DFT results

Within MACE-MPA-0 (machine-learned potential), HfSnSiO$_6$ in P222$_1$ (P2221 chemical order, 100% hetero-pairs) is found to have a volume of 20.2 Å³/atom.
ScSe in P$\bar{3}$m1 ((0001) in-plane biaxial strain of -1%) was studied in PBE+D3(BJ), where its volume equals 21.4 Å³/atom. As measured, unstrained ScSe (Fm-3m) has a volume of 20.09 Å³/atom (diffraction).